At the DFT-PBEsol level, Co1 Nb2 Ru5 Ta2 (Cm) (Cm atomic arrangement with 60% mixed pairs) (remark: doubtful: it relaxed to a cell whose proportions differ from the given one's by over 8%) shows a V/N of 14.8 Å³/atom.
According to DFT-HSE06, MoNi4 (I4/m) has a V/N of 11.2 Å³/atom. Measurements on it find a volume of 11.66 Å³/atom (diffraction).